Calculated properties

Calculations on WO2Cl2 (Cmcm, No. 63) with HSE06 yield a computed Eg (direct) of 3.562 eV. Experimentally, WO2Cl2 (Cc) has a band gap of 2.8 eV (UV-vis diffuse reflectance). With HSE06, we obtain for InGaAl4N3P3 (Cm, No. 8) (-3% uniaxial strain parallel to [100]) a computed Eg (direct) of 1.429 eV, an E_strained − E_unstrained of 7.638 meV/atom and a uniaxial stress σ (positive in tension) of -5.104 GPa. Calculations on C2INO (P-1, No. 2) (under 2 GPa) with r²SCAN0 yield a computed Eg (direct) of 3.650 eV. Calculations on the tungsten oxide WO3 (Pbcm, No. 57) (+1.5% uniaxial strain parallel to [100]) with r2SCAN yield a computed Eg (direct) of 1.578 eV. Experimentally, unstrained WO3 (P21/c) has a smallest direct gap of 3.5 eV (direct optical gap, photoelectrochemical). With revPBE0, we obtain for ordered Mg0.5Zn0.5O (P4/nmm, No. 129) a computed Eg (direct) of 5.512 eV. Experimentally, Mg0.5Zn0.5O (alloy, P63mc) has a band gap of 4.5 eV (film). Calculations on Cu2CdSiS2Se2 (Fmm2) (at 2 GPa) with WC yield a computed Eg (direct) of 0.716 eV. Calculations on SnGe2S6 (C2/c, No. 15) with HSE06 yield a computed Eg (direct) of 3.021 eV. With r²SCAN0, we obtain for the gold copper aluminum selenide AuCuAl2Se4 (I-4, No. 82) a computed Eg (direct) of 2.659 eV.